{"formula": "Ga4BAs5", "sg": "R3m", "case": "-0.5% uniaxial strain along [11-20]", "xc": "PBE0", "theoretical smallest direct gap [eV]": 1.292, "E_strained − E_unstrained [meV per atom]": 0.221, "stress along the uniaxial loading direction (positive for tension) [GPa]": -0.677}
{"formula": "GaAl3As3Sb", "sg": "P3m1", "case": "+2.4% biaxial strain in the (0001) plane", "xc": "B1WC", "theoretical smallest direct gap [eV]": 0.835, "E_strained − E_unstrained [meV per atom]": 12.61, "average in-plane normal stress (+ tensile, − compressive) [GPa]": 3.463}
{"formula": "3R-WS2", "sg": "R3m", "case": "-1.6% uniaxial strain along [1-100]", "xc": "rVV10", "theoretical smallest direct gap [eV]": 1.852, "experiment": "unstrained WS2 (3R, R3m): smallest direct gap = 2.06 eV (77 K, A exciton transition energy, exciton binding not added)"}
{"formula": "ordered Mg0.125Zn0.875O", "sg": "P3m1", "case": "-1.5% biaxial strain in the (0001) plane", "xc": "DFT-HSE06", "theoretical smallest direct gap [eV]": 2.809}
{"formula": "ZnSiN2", "sg": "R-3m", "xc": "DSH", "theoretical smallest direct gap [eV]": 4.695}
{"formula": "scheelite CaWO4", "case": "+3% uniaxial strain along [001]", "xc": "DD-RSH-CAM", "theoretical smallest direct gap [eV]": 7.554}
{"formula": "Ge5Si3", "sg": "Cm", "case": "+2% biaxial strain in the (010) plane, other dimensions held", "xc": "DFT-HSE06", "theoretical smallest direct gap [eV]": 1.143, "E_strained − E_unstrained [meV per atom]": 10.83, "average in-plane normal stress (+ tensile, − compressive) [GPa]": 3.817}
{"formula": "hexagonal InGaO3", "sg": "P63/mmc", "case": "-0.75% uniaxial strain along [11-20]", "xc": "mTASK", "theoretical smallest direct gap [eV]": 3.535, "experiment": "unstrained InGaO3 (β-Ga2O3 type, C2/m): band gap = 3.3 eV (approximate)"}
{"formula": "Rb2PdS2", "sg": "Immm", "case": "on the lattice of K2PdS2", "xc": "DFT-r2SCAN", "theoretical smallest direct gap [eV]": 1.884}
{"formula": "MgAg2TiS4", "sg": "I-4", "xc": "DFT-HSE06", "theoretical smallest direct gap [eV]": 2.772}
{"formula": "LiBeAs", "sg": "P4/nmm", "case": "+3% biaxial strain in the (100) plane, other dimensions held", "xc": "HSE06@PBE", "theoretical smallest direct gap [eV]": 1.764}
{"formula": "ordered Ga0.75Al0.25N", "sg": "Cm", "xc": "TASK", "theoretical smallest direct gap [eV]": 1.446, "experiment": "Ga0.75Al0.25N (alloy, P63mc): band gap = 3.95 eV (film, 106 nm, 300 K, spectroscopic ellipsometry)"}